Calculations on MgTa2O6 (magnesium tantalate) [P42/mnm] with DFT-PBE yield a m_h* (harmonic average over directions) of 1.852 m₀.
Calculations on Na2LiAlH6 [Fm-3m] (-2% uniaxial strain along [110]) with DFT-PBE yield a calculated band gap of 2.73 eV.
Calculations on HgZn5Se6 [Pm] ((001) plane strained biaxially by +2%) with DFT-r2SCAN yield a m_h* (harmonic average over directions) of 0.264 m₀, a strain energy E_s of 6.779 meV per atom and an average in-plane stress (tensile positive) of 2.330 GPa.
Calculations on Al5InSb4As2 [Cm] with PET-OMat-S (machine-learned potential) yield a mean atomic volume of 28.8 A^3/atom.
Calculations on HfNb2TiO8 [Cmm2] with MACE-MPA-0 (machine-learned potential) yield a formation energy of -2.99 eV atom⁻¹.
With DFT-r2SCAN, we obtain for Ag3Sb [Pmmn] (+3% biaxial strain in the (010) plane) an electronic DOS in a window of about ±0.2 eV centered on the Fermi energy of 0.193 states/eV per atom.
Calculations on NbWS2Se2 [Pm] (-0.75% strain applied along the [010] axis) with PBE+D3(BJ) yield a unit-cell edge length a of 5.686 Å, a b lattice parameter of 3.255 Å, a lattice constant c of 12.42 Å, a ρ_calc of 7.208 g/cm³, an average distance from each atom to its closest neighbor of 2.473 Å and a minimum distance from S to its nearest neighbors of 2.423 Å.
With rVV10, we obtain for orthorhombic GeS [Pnma] a ρ_calc of 3.913 g/cm³, an average distance from each atom to its closest neighbor of 2.487 Å, a unit-cell edge length a of 10.81 Å, a b lattice parameter of 3.728 Å, a lattice constant c of 4.410 Å and a mean bond length between the S site and its 3 nearest neighbours of 2.488 Å. In experiments on it, the density is 4.24 g/cm³ (orthorhombic, single crystal, calculated from X-ray cell) and a = 10.44, b = 3.65, c = 4.3 Å (diffraction, on the paper's own axes).
With optB86b-vdW, we obtain for Pb3GeSn2 [P3m1] an electronic DOS in a window of about ±0.2 eV centered on the Fermi energy of 0.200 states/eV per atom.
With EAM (force field), we obtain for TiTaAl6 [P4/mmm] (+1% biaxial strain in the (001) plane) (remark: doubtful: it relaxed to a cell whose proportions differ from the given one's by over 8%) a mean atomic volume of 16.8 A^3/atom.
Calculations on Cu10Hg2Sb4S13 [I-42m] with SevenNet-l3i5+D3(BJ) (machine-learned potential) yield a mean atomic volume of 19.2 A^3/atom.
Calculations on BiRuTi2O6 [R3] with DFT-PBEsol yield a formation energy of -2.00 eV atom⁻¹.